{"compound": "ScTaSbP", "space_group": "P-6m2", "system": "P-6m2 order with 30% unlike pairs", "method": "DFT-PBEsol", "lattice parameter a [Å]": 3.662, "unit cell dimension c [Å]": 13.25, "density [g/cm³]": 8.171, "mean NN distance [Å]": 2.594}
{"compound": "Na2LaNdO4", "space_group": "I-4m2", "system": "+3% uniaxial strain along [110]", "method": "DFT-PBEsol", "lattice parameter a [Å]": 4.791, "unit cell dimension c [Å]": 10.86, "density [g/cm³]": 5.239, "mean NN distance [Å]": 2.387, "minimum distance from O to its nearest neighbors [Å]": 2.336, "distance from oxygen to the furthest atom in its first coordination sphere [Å]": 2.425}
{"compound": "FeCoB", "space_group": "Fmmm", "method": "DFT-PBE", "lattice parameter a [Å]": 4.198, "b [Å]": 7.053, "unit cell dimension c [Å]": 7.221, "density [g/cm³]": 7.802, "mean NN distance [Å]": 2.137}
{"compound": "ThCo5", "space_group": "P6/mmm", "method": "DFT-PBEsol", "lattice parameter a [Å]": 4.860, "unit cell dimension c [Å]": 3.965, "density [g/cm³]": 10.78, "mean NN distance [Å]": 2.492, "lab value": "a = 5.01, c = 3.97 Å (CaZn5 type, X-ray diffraction)"}
{"compound": "Ge2Sb2S2Te3", "space_group": "Cm", "method": "DFT-r2SCAN", "lattice parameter a [Å]": 13.30, "b [Å]": 5.925, "unit cell dimension c [Å]": 9.509, "density [g/cm³]": 5.119, "mean NN distance [Å]": 2.601, "interaxial angle β in the conventional cell [degrees]": 133.7}
{"compound": "W2MoSi6", "space_group": "C222", "system": "+2% biaxial strain in the (001) plane", "method": "DFT-PBEsol", "lattice parameter a [Å]": 4.667, "b [Å]": 8.092, "unit cell dimension c [Å]": 6.513, "density [g/cm³]": 8.536, "mean NN distance [Å]": 2.547, "minimum distance from W to its nearest neighbors [Å]": 2.563}
{"compound": "RuCoNiSi6", "space_group": "I4mm", "system": "at 3 GPa", "method": "DFT-r2SCAN", "lattice parameter a [Å]": 3.751, "unit cell dimension c [Å]": 16.82, "density [g/cm³]": 5.433, "mean NN distance [Å]": 2.307, "minimum distance from Co to its nearest neighbors [Å]": 2.274, "distance from cobalt to the furthest atom in its first coordination sphere [Å]": 2.300}
{"compound": "HfTi3N4", "space_group": "C2/m", "system": "+2.4% biaxial strain in the (100) plane", "method": "DFT-PBEsol", "lattice parameter a [Å]": 9.887, "b [Å]": 3.112, "unit cell dimension c [Å]": 10.76, "density [g/cm³]": 7.710, "mean NN distance [Å]": 2.116, "minimum distance from Hf to its nearest neighbors [Å]": 2.174}
{"compound": "WMoSe2Te2", "space_group": "P3m1", "method": "r²SCAN+D3(BJ)", "lattice parameter a [Å]": 3.415, "unit cell dimension c [Å]": 13.60, "density [g/cm³]": 8.379, "mean NN distance [Å]": 2.598}
{"compound": "In2GaAs2Sb", "space_group": "Cm", "system": "-0.8% biaxial strain in the (100) plane", "method": "DFT-r2SCAN", "lattice parameter a [Å]": 14.37, "b [Å]": 4.277, "unit cell dimension c [Å]": 6.068, "density [g/cm³]": 5.595, "mean NN distance [Å]": 2.558, "minimum distance from As to its nearest neighbors [Å]": 2.452}
{"compound": "W3ReS2Se6", "space_group": "Pm", "system": "+0.5% biaxial strain in the (001) plane", "method": "PBE+D3(BJ)", "lattice parameter a [Å]": 5.634, "b [Å]": 3.234, "unit cell dimension c [Å]": 12.61, "density [g/cm³]": 9.218, "mean NN distance [Å]": 2.486, "minimum distance from S to its nearest neighbors [Å]": 2.418}
{"compound": "Rb2NiGe2O6", "space_group": "C222_1", "method": "PBE+U", "lattice parameter a [Å]": 6.668, "b [Å]": 10.22, "unit cell dimension c [Å]": 11.01}
{"compound": "HfZrSn2Se8", "space_group": "C2", "method": "DFT-PBEsol", "lattice parameter a [Å]": 8.154, "b [Å]": 10.88, "unit cell dimension c [Å]": 8.157, "density [g/cm³]": 5.226, "mean NN distance [Å]": 2.530, "interaxial angle β in the conventional cell [degrees]": 90.01}
{"compound": "Ba2TiSnO6", "space_group": "Fm-3m", "system": "at 6 GPa", "method": "DFT-r2SCAN", "lattice parameter a [Å]": 8.043, "density [g/cm³]": 6.857, "mean NN distance [Å]": 2.149, "minimum distance from Ba to its nearest neighbors [Å]": 2.844, "distance from barium to the furthest atom in its first coordination sphere [Å]": 2.844, "relative change in volume ΔV/V_0 [%]": -3.238}
{"compound": "B6N5P", "space_group": "P-62m", "system": "at 1.5 GPa", "method": "rev-vdW-DF2", "lattice parameter a [Å]": 4.562, "unit cell dimension c [Å]": 6.399, "density [g/cm³]": 2.388, "mean NN distance [Å]": 1.496, "minimum distance from N to its nearest neighbors [Å]": 1.421, "distance from nitrogen to the furthest atom in its first coordination sphere [Å]": 1.523}
{"compound": "Zr2CoCu", "space_group": "Pm", "system": "-0.75% uniaxial strain along [001]", "method": "DFT-PBEsol", "lattice parameter a [Å]": 3.289, "b [Å]": 4.055, "unit cell dimension c [Å]": 5.155, "density [g/cm³]": 7.715, "mean NN distance [Å]": 2.623, "minimum distance from Co to its nearest neighbors [Å]": 2.575}
{"compound": "TiSnSSe3", "system": "sheet, +3% uniaxial strain along a shortest lattice vector", "method": "DFT-r2SCAN", "lattice parameter a [Å]": 3.757, "b [Å]": 6.411, "mean NN distance [Å]": 2.544, "thickness d from the bottommost to the topmost atom [Å]": 3.091, "minimum distance from S to its nearest neighbors [Å]": 2.379, "distance from sulfur to the furthest atom in its first coordination sphere [Å]": 2.625}
{"compound": "LiBaFeF6", "space_group": "P-31c", "method": "PBE+U", "lattice parameter a [Å]": 5.344, "unit cell dimension c [Å]": 11.15}
{"compound": "In8P7As", "space_group": "Cm", "system": "-2% biaxial strain in the (010) plane", "method": "DFT-r2SCAN", "lattice parameter a [Å]": 14.23, "b [Å]": 8.510, "unit cell dimension c [Å]": 7.116, "density [g/cm³]": 4.946, "mean NN distance [Å]": 2.531, "minimum distance from P to its nearest neighbors [Å]": 2.523}
{"compound": "PtCu4", "space_group": "R-3m", "system": "+0.5% biaxial strain in the (0001) plane", "method": "DFT-r2SCAN", "lattice parameter a [Å]": 2.649, "unit cell dimension c [Å]": 31.12, "density [g/cm³]": 11.83, "mean NN distance [Å]": 2.536, "minimum distance from Cu to its nearest neighbors [Å]": 2.507, "distance from copper to the furthest atom in its first coordination sphere [Å]": 2.676}
{"compound": "PbV2P4O14", "space_group": "P-1", "method": "PBE+U", "lattice parameter a [Å]": 4.898, "b [Å]": 7.198, "unit cell dimension c [Å]": 8.098, "lab value": "a = 4.804, b = 7.113, c = 7.898 Å (single crystal, single-crystal X-ray diffraction, on the paper's own axes)"}
{"compound": "TlInV2O6", "space_group": "R3", "method": "DFT-PBEsol", "remark": "doubtful", "lattice parameter a [Å]": 5.873}
{"compound": "Pt2SSe3", "system": "free-standing 2D crystal", "method": "DFT-PBE", "lattice parameter a [Å]": 3.702, "b [Å]": 6.414, "mean NN distance [Å]": 2.470, "thickness d from the bottommost to the topmost atom [Å]": 2.693, "minimum distance from Pt to its nearest neighbors [Å]": 2.415, "distance from platinum to the furthest atom in its first coordination sphere [Å]": 2.544}
{"compound": "PrBi2O4I", "space_group": "P4/mmm", "system": "at 16 GPa", "method": "DFT-PBEsol", "lattice parameter a [Å]": 3.853, "unit cell dimension c [Å]": 8.473, "density [g/cm³]": 9.900, "mean NN distance [Å]": 2.359, "minimum distance from Bi to its nearest neighbors [Å]": 2.208, "distance from bismuth to the furthest atom in its first coordination sphere [Å]": 2.208, "lab value": "PrBi2O4I (P4/mmm) at ambient pressure: a = 3.969, c = 9.619 Å (diffraction)"}